{"formula": "TaNb12In3", "sg": "Pmmm", "xc": "r2SCAN meta-GGA", "density of states at the Fermi level [per eV per atom]": 1.08}
{"formula": "Ni3Sn4", "sg": "R-3m", "xc": "r2SCAN meta-GGA", "average interband dielectric loss factor ε″ over the 800–2500 nm band": 25}
{"formula": "HfSnO3", "sg": "R-3", "xc": "r²SCAN+rVV10", "pressure derivative of the band gap [meV/GPa]": -166, "calculated band gap volume deformation potential [eV]": 3.90, "calculated dE_g^dir/d ln V [eV]": 4.53, "hydrostatic bulk modulus [GPa]": 23.6}
{"formula": "BaAl2Si2", "sg": "I4/mmm", "xc": "r2SCAN meta-GGA", "avg. Bader vol. (Ba) [Å^3]": 27.4, "avg. Bader vol. (Al) [Å^3]": 8.4, "avg. Bader vol. (Si) [Å^3]": 35.4}
{"formula": "Na3MoO4Cl", "sg": "P4/nmm", "xc": "r2SCAN meta-GGA", "hole effective mass mh* in the (001) plane [m₀]": 43, "hole effective mass along the c axis [m₀]": 8.3}
{"formula": "Rb5AuO2S", "sg": "P4/mmm", "xc": "r²SCAN+rVV10", "calculated minimum direct band gap [eV]": 1.44, "calculated fundamental gap including spin–orbit effects [eV]": 1.22}
{"formula": "MnCo2Zn", "sg": "P4/mmm", "xc": "r2SCAN meta-GGA", "magnetic moment [μ_B/atom]": 0.00}
{"formula": "RuIr3", "sg": "Pm-3m", "xc": "r2SCAN meta-GGA", "CIE 1976 lightness": 89, "a* coordinate in CIELAB color space": 1, "b* value": 0.00, "chroma (C*ab)": 1}
{"formula": "PbPdUO6", "sg": "P-31c", "xc": "r2SCAN meta-GGA", "volume per atom [Å³/atom]": 15.1}
{"formula": "dilanthanum triselenide", "sg": "Pnma", "xc": "r²SCAN+rVV10", "hole effective mass along the c axis [m₀]": 0.47, "mh* (∥ a) [m₀]": 0.88, "mh* along b [m₀]": 2.1}
{"formula": "Sr2Gd2Ge2O", "sg": "I4/mmm", "xc": "r2SCAN meta-GGA", "average partial charge on strontium by Bader partitioning [e]": 1.37, "average partial charge on gadolinium by Bader partitioning [e]": 1.54, "average partial charge on germanium by Bader partitioning [e]": -2.18, "average partial charge on oxygen by Bader partitioning [e]": -1.46}
{"formula": "CrSbO4", "sg": "Cmmm", "xc": "r²SCAN+U", "avg. Bader vol. (Cr) [Å^3]": 7.8, "avg. Bader vol. (Sb) [Å^3]": 8.9, "avg. Bader vol. (O) [Å^3]": 12.0}
{"formula": "NiRu2Ir3", "sg": "P2_1/m", "xc": "r2SCAN meta-GGA", "worst-axis ρ0λ [×10⁻¹⁶ Ω m²]": 10.5}
{"formula": "Tl3Y2NpTe6", "sg": "C2/m", "xc": "r²SCAN+rVV10", "volume per atom [Å³/atom]": 34.7}
{"formula": "CoFe5(PO4)6", "sg": "R3", "xc": "r²SCAN+U", "15 component of the elastic stiffness tensor in Voigt notation [GPa]": 1.1}
{"formula": "Ti3ZnCN", "sg": "P-3m1", "xc": "r2SCAN meta-GGA", "Ti 3d contribution to N(EF) in states per eV per Ti atom": 0.69, "Zn 3d contribution to N(EF) in states per eV per Zn atom": 0.018, "C 2p contribution to N(EF) in states per eV per C atom": 0.064, "N 2p contribution to N(EF) in states per eV per N atom": 0.070}
{"formula": "MnMo6Se8 Chevrel phase", "xc": "r2SCAN meta-GGA", "minimum Mn–Se interatomic distance [Å]": 2.49, "minimum Mo–Se interatomic distance [Å]": 2.54}
{"formula": "Rb3Ce2YS6", "sg": "C2/m", "xc": "r²SCAN+rVV10 shifted to the HSE06 gap", "refractive index at 589 nm normal to the ab plane": 1.98, "n (E ∥ b, λ = 589 nm)": 2.08, "refractive index at 589 nm for light polarized along a": 2.08}
{"formula": "CaRhZn11", "sg": "C2/m", "xc": "r2SCAN meta-GGA", "volume per atom [Å³/atom]": 15.4}
{"formula": "SrNiIrB2", "sg": "I-4m2", "xc": "r2SCAN meta-GGA", "average interband dielectric loss factor ε″ over the 800–2500 nm band": 20}
{"formula": "LaNiAs", "sg": "I4_1md", "xc": "r2SCAN meta-GGA", "spectral reflectance R(λ) at 450 nm [%]": 36, "spectral reflectance R(λ) at 550 nm [%]": 43, "spectral reflectance R(λ) at 633 nm [%]": 47, "spectral reflectance R(λ) at 650 nm [%]": 48}
{"formula": "KLiPu2O4", "sg": "Cmcm", "xc": "r2SCAN meta-GGA", "volume per atom [Å³/atom]": 15.6}
{"formula": "Sr2Au4GaGe3", "sg": "P-4m2", "xc": "r2SCAN meta-GGA", "strontium electric field gradient (Vzz) [×10²¹ V/m²]": 1.56, "electric field gradient asymmetry η at the strontium nucleus": 0.60, "magnitude of the Sr quadrupole coupling constant [MHz]": 11.5, "Sr NQR frequency ν_NQR (highest line) [MHz]": 1.86, "gallium electric field gradient (Vzz) [×10²¹ V/m²]": -4.58, "electric field gradient asymmetry η at the gallium nucleus": 0.00}
{"formula": "Ce3PrNd2N6", "sg": "C2/m", "xc": "r2SCAN meta-GGA", "volume per atom [Å³/atom]": 16.7}
{"formula": "KNa3Cl4", "sg": "Cmmm", "xc": "HSE06 hybrid DFT", "calculated bandgap [eV]": 6.44}
{"formula": "C19H25NO8", "sg": "P1", "xc": "r²SCAN+rVV10", "hole mass along an axis tilted 2° from [1−10] [m₀]": 21}
{"formula": "Sc6IrAu5", "sg": "Cmmm", "xc": "r2SCAN meta-GGA", "interband contribution to ε2 at 0.5 eV": 63, "interband contribution to ε2 at 0.75 eV": 23, "interband contribution to ε2 at 1 eV": 13, "interband contribution to ε2 at 1.25 eV": 9.0, "interband contribution to ε2 at 1.5 eV": 7.6, "interband contribution to ε2 at 2 eV": 6.0}
{"formula": "manganese selenophosphate", "sg": "C2/m", "xc": "r²SCAN+rVV10", "calculated minimum direct band gap [eV]": 1.56, "observed": "MnPSe3 (R-3): band gap 2.29 eV (295 K, optical transmission)"}
{"formula": "ZrVCu", "sg": "Amm2", "xc": "r2SCAN meta-GGA", "density of states at the Fermi level [per eV per atom]": 0.93}
{"formula": "hexagonal diamond elemental silicon", "xc": "r2SCAN meta-GGA", "me* (DOS) [m₀]": 1.1, "Nc at 300 K [per cm³]": 2.7e+19, "energy separation to the next conduction band [eV]": 1.22, "hole effective mass [m₀]": 0.40, "m*_DOS,h [m₀]": 0.64, "effective valence band density of states (300 K) [per cm³]": 1.3e+19, "observed": "Si (phase not stated): hole mass 0.16 m_e (lowest hole mass)"}
{"formula": "Nb2Cr4Zn3C3", "sg": "C2/c", "xc": "r2SCAN meta-GGA", "Nb 4d contribution to N(EF) in states per eV per Nb atom": 0.42, "Cr 3d contribution to N(EF) in states per eV per Cr atom": 0.45, "Zn 3d contribution to N(EF) in states per eV per Zn atom": 0.010, "C 2p contribution to N(EF) in states per eV per C atom": 0.052}
{"formula": "Y3Co2Si7", "sg": "Cmmm", "xc": "r2SCAN meta-GGA", "average partial charge on yttrium by Bader partitioning [e]": 1.62, "average partial charge on cobalt by Bader partitioning [e]": -1.11, "average partial charge on silicon by Bader partitioning [e]": -0.38}